Task: estimate the PET-OMat-S (machine-learned potential) result for YIr2GeP in I4mm.
Answer: lowest zone-center optical phonon frequency (negative if imaginary) 71.84 cm⁻¹

Task: estimate the HSE06 hybrid DFT result for K$_{2}$SiAs$_{2}$ in Ibam, no. 72.
Answer: a-axis lattice constant 7.035 angstrom, cell length b 13.33 angstrom, lattice constant c 6.376 angstrom, ρ 2.845 g/cm³, mean nearest-neighbour distance 2.797 angstrom and Si–neighbour distance averaged over the 4 closest atoms 2.379 angstrom
When it is measured, a = 6.999 Å (quoted from Hurng et al., on the paper's own axes).

Task: estimate the MS-PBEl result for PtRh$_{2}$Cd in Cmmm, no. 65 (on the lattice of PtRh2Zn).
Answer: calculated band gap 0.00 eV

Task: estimate the r2SCAN meta-GGA result for SrCO$_{3}$ in Imm2, no. 44.
Answer: V/N 13.7 Å³/atom
In experiments on SrCO3 (Pnma), the volume is 12.76 Å³/atom (diffraction).

Q: What does r2SCAN meta-GGA give for spinel Sc$_{2}$CdSe$_{4}$?
A: The lowest zone-center optical phonon frequency (negative if imaginary) is 63.51 cm⁻¹, the lattice thermal conductivity (κ$_{xx}$ + κ$_{yy}$ + κ$_{zz}$)/3 at room temperature is 5.429 W/m·K and the κ$_{l}$,avg (300 K, no isotope scattering) is 5.487 W/m·K.

Task: estimate the HSE06 hybrid DFT result for LiCa$_{4}$Ga$_{3}$N$_{6}$ in Im$\bar{3}$m, no. 229.
Answer: bulk modulus K 66 GPa

Q: What does HSE06 hybrid DFT give for ZrNbW$_{2}$N$_{2}$ in Amm2, no. 38?
A: The formation energy is -0.56 eV atom⁻¹.

Task: estimate the DFT (PBEsol) result for Mg$_{4}$PtZnGe$_{2}$ in P$\bar{6}$m2, no. 187.
Answer: formation energy -0.26 eV atom⁻¹

Q: What does optB88-vdW give for HfTi$_{4}$S$_{4}$Se$_{6}$ in P3m1, no. 156 (remark: doubtful: it includes the strain energy of another functional's geometry)?
A: The formation energy is -1.36 eV atom⁻¹.

Q: What does PET-OMAD-S (machine-learned potential) give for Pt2AsP3 in P21?
A: The θ$_{D}$ from elastic constants is 412.1 K.

Q: What does HSE06 hybrid DFT give for beta-Ga2O3 in C2/m (-3% biaxial strain in the (001) plane)?
A: The calculated direct band gap is 4.458 eV.
Measurements on unstrained Ga2O3 (β, C2/m) find a smallest direct gap of 4.9 eV (ARPES).

Task: estimate the HSE06 hybrid DFT result for BaSrLa$_{4}$Zn$_{2}$O$_{10}$ in I422, no. 97 (remark: doubtful: it includes the strain energy of another functional's geometry).
Answer: alloy formation enthalpy from the I4/mcm parent compounds BaLa$_{2}$ZnO$_{5}$ and SrLa$_{2}$ZnO$_{5}$ 0.471 meV atom⁻¹